Calculated properties

[rev-vdW-DF2] MgIn2Te4 (space group R-3m, rhombohedral): average volume per atom = 34.6 Å3/atom
[r2SCAN] Bi2Os2O7 (space group Fd-3m): calculated density = 10.80 g/cc, signed distance to the hull of all other phases (positive above) = 70 meV/atom, E_coh per atom = 4.84 eV atom⁻¹, density of states at the Fermi level = 0.24 per eV per atom
[r2SCAN] GdNiGa5 (space group P4/mmm, tetragonal): largest atomic magnetic moment = 7.08 μ_B, magnetic polarization J = 0.00 T, absolute value of the spin polarization at EF = 0.00 %, energy by which FM order is favored over the best competing order = -18 meV per magnetic atom
[r2SCAN] B19 MoPt: magnetic moment = 0.00 μB per atom
[HSEsol] Cs7BaPd4I24 (space group Fmm2): magnetic moment = 0.03 μB per atom
[r²SCAN+rVV10] chalcopyrite ZnSnAs2: calculated density = 5.55 g/cc, signed distance to the hull of all other phases (positive above) = -98 meV/atom, E_coh per atom = 3.07 eV atom⁻¹ [experimental value: density = 5.53 g/cm³ (chalcopyrite, pycnometric)]
[r²SCAN+rVV10] Mo3Te4 (space group R-3, rhombohedral): equilibrium crystal shape (ECS) elongation = 1, Wulff shape flatness = 1.04, weighted surface energy of the Wulff shape = 0.471 J m-2, 5 nm particle formation energy = -0.188 eV atom⁻¹
[r²SCAN+rVV10] MgZnS2 (space group Pna21), neutral Zn vacancy: total magnetic moment change ΔM upon vacancy formation = 0.00 μ_B
[the study of a defect (r²SCAN, against HSE06's band edges)] LiNbO3-type ZnSnO3 (space group R3c), Mn on Zn's site: defect formation energy E_f (EF at midgap, most favorable chemical potentials) = -1.81 eV
[r²SCAN+U] Y3MoO6 (space group R-3): magnetic moment = 0.00 μB per atom
[the study of adsorption in HSE06 (starting from r²SCAN+rVV10's structures)] In3Se4 (space group R-3m), (0001) surface: E_ads of OH (HSE06) = 0.87 eV
[HSE06 with spin-orbit coupling] ordered ZnTe0.25Se0.75 (space group I-42m, tetragonal): calculated band gap = 2.10 eV
[r²SCAN+rVV10] AgIn16Nb15O48 (space group P1, triclinic): bulk modulus B0 = 48 GPa
[r2SCAN] ZrPtZn5 (113) surface (space group P4/mmm, tetragonal): surface energy γ = 1.53 J m-2
[PET-MAD] Mg2B (0001) surface (space group P-3m1, trigonal): MLIP molecular adsorption energy of H2O (MLIP-relaxed structures) = -0.52 eV
[r2SCAN] V4AlC3 MAX phase (space group P63/mmc, hexagonal): G = 178 GPa, Young's modulus = 425 GPa
[r²SCANh] Ag8Cd4FeSn3Se12S4 (space group Cm, monoclinic): magnetic moment = 0.12 μB per atom
[r2SCAN] YBO3 (space group Cmcm, orthorhombic): enthalpy of formation = -3.38 eV atom⁻¹
[HSE06] aragonite CaCO3: calculated minimum direct energy gap = 6.22 eV
[spin-polarised G0W0 from r²SCAN] calcite-type VBO3 (space group R-3c), start: r²SCAN: energy separation from the CBM up to the lowest empty d state in one-shot GW on r2SCAN = 0.00 eV
[r2SCAN] Ti2NbC3 (10-12) surface (space group P-3m1, trigonal): surface energy γ = 1.61 J m-2
[r²SCAN+rVV10] RuMo2Se4 (space group P-1, triclinic): enthalpy of formation = -0.66 eV atom⁻¹
[r2SCAN] θ-Al2O3 (100) surface: VBM depth below vacuum = 7.11 eV
[r2SCAN] SrAu2O4 (space group I41/a, tetragonal), helium interstitial: He-induced change in net cell magnetic moment (one atom added) = 0.00 μ_B
[r²SCAN, against HSE06's band edges] LuBi3O6 (space group R-3, rhombohedral), lead incorporated on the bismuth sublattice: donor depth below Ec = 2.44 eV, trap depth of the deepest defect level, relative to the nearest band edge = 1.01 eV, acceptor transition level of the dopant relative to the valence-band maximum = 1.01 eV
[r²SCAN+rVV10] Co3Al2B2 (space group Cmmm), (061) surface: surface energy γ = 2.05 J m-2
[r2SCAN] Nb5Ge3B (space group P63/mcm, hexagonal): G = 120 GPa, Young's modulus = 300 GPa
[r2SCAN] HgBeSi2N4 (space group I-4, tetragonal): average volume per atom = 10.3 Å3/atom
[derived from a search for surface states (r²SCAN)] Cd2ZnTe3 (space group Cc) (remark: may differ on a face or cut of like energy): surface-to-bulk band gap ratio (semilocal DFT) = 100 %
[HSE06] Sc2Ti2O7 (space group C2/m, monoclinic): calculated band gap = 3.61 eV
[r²SCAN+rVV10] Li2MgSiO4 (space group Pc): average volume per atom = 10.1 Å3/atom [experimental value: Li2MgSiO4 (P21/c): volume = 10.51 Å³/atom (diffraction)]
[HSE06+D3] Ag2TeO3 (space group P21/c, monoclinic): calculated band gap = 3.21 eV